{"formula": "AgGaTe2", "sg": "I-42d", "xc": "AM05", "ΔEf [eV/atom]": -0.25, "observed": "formation enthalpy -140.2 kJ/mol"}
{"formula": "BaMnF4", "sg": "Cmc21", "xc": "r²SCAN0", "ΔEf [eV/atom]": -3.73}
{"formula": "YbAs", "sg": "Fm-3m", "xc": "vdW-DF-cx", "ΔEf [eV/atom]": -1.21, "observed": "formation enthalpy -61.8 kcal/mol (NaCl structure)"}
{"formula": "tetragonal erbium phosphate", "sg": "I41/amd", "xc": "optB88-vdW", "ΔEf [eV/atom]": -3.25, "observed": "formation enthalpy -1985 kJ/mol (powder, 298 K, oxide-melt drop solution calorimetry)"}
{"formula": "NdAlGe", "sg": "I41md", "xc": "optB86b-vdW", "ΔEf [eV/atom]": -0.72}
{"formula": "cubic Mn3Al2Si3O12", "sg": "Ia-3d", "xc": "r²SCAN0", "ΔEf [eV/atom]": -2.95, "observed": "formation enthalpy -5695 kJ/mol, or -2.951 eV/atom (polycrystal)"}
{"formula": "rocksalt manganese(II) oxide", "xc": "RPBE", "ΔEf [eV/atom]": -1.25, "observed": "formation enthalpy -385 kJ/mol (cubic, 298 K)"}
{"formula": "monoclinic Tl2Hg3Te4", "sg": "C2/c", "xc": "r²SCAN0", "ΔEf [eV/atom]": -0.34}
{"formula": "monoclinic zirconia", "xc": "HSE06", "ΔEf [eV/atom]": -3.60, "observed": "formation enthalpy -3.73 eV/atom (monoclinic, 298 K)"}
{"formula": "monoclinic phosphorus pentaselenide", "sg": "P21/c", "xc": "PBEsol", "ΔEf [eV/atom]": 0.01}
{"formula": "ThCr2Si2-type LaPd2As2", "xc": "HSE06+D3", "ΔEf [eV/atom]": -1.16}
{"formula": "NZP-type RbTi2(PO4)3", "xc": "r2SCAN", "ΔEf [eV/atom]": -2.79}